With PET-MAD-S 1.6 (machine-learned potential), we obtain for WGa3 (space group I4/mmm) a formation energy of 0.13 eV per atom.
Calculations on HgZnSSe (space group P3m1) with HSE06@PBE yield a calculated energy band gap of 1.27 eV.
With GFN1-xTB (tight binding), we obtain for α-Sn (space group Fd-3m) a V/N of 34.4 Å³ per atom. Experiment gives Sn (Fd-3m) a volume of 34.19 Å³/atom (diffraction).
With PBE+D3(BJ), we obtain for WTiSSe3 (space group P3m1) a theoretical density of 7.024 g cm⁻³, an avg. NN distance rNN of 2.499 Å, a lattice parameter along the a axis of 3.314 Å, a unit-cell edge length c of 12.45 Å and an avg. NN distance at the Ti site (6 neighbors) of 2.528 Å.
With DFT-LDA, we obtain for PbTe (lead monotelluride) (space group P6_3/mmc) a theoretical density of 6.887 g cm⁻³, an avg. NN distance rNN of 3.107 Å, a lattice parameter along the a axis of 5.382 Å, a unit-cell edge length c of 6.436 Å and an avg. NN distance at the Pb site (4 neighbors) of 3.135 Å. Measurements on PbTe (Fm-3m) find a density of 8.16 g/cm³ (300 K).
With HSE06@PBE, we obtain for SiO2 (silicon(IV) oxide) (space group Ima2) (under biaxial strain of +1.6% in the (001) plane, other dimensions fixed) a calculated Eg (direct) of 7.465 eV. In experiments on unstrained SiO2 (P42/mnm), the optical gap is 8.75 eV (single crystal, 290 K, optical absorption threshold).
With DFT (r2SCAN), we obtain for TaW2SnSe3S5 (space group P3m1) (remark: doubtful: it includes the strain energy of another functional's geometry) a formation energy of -0.62 eV per atom.
With EAM (force field), we obtain for CoCu (space group P-6m2) a V/N of 11.5 Å³ per atom.